Q: What does r2SCAN give for Sr2CuO3 (Immm)?
A: The lattice constant a is 3.516 Å, the lattice constant b is 3.934 Å, the lattice constant c is 12.62 Å, the density is 5.456 g/cm³, the mean distance to the nearest neighbour is 2.138 Å and the shortest distance from Sr to its first shell of neighbours is 2.513 Å.
In experiments on it, a = 3.496 Å (X-ray powder diffraction, on the paper's own axes).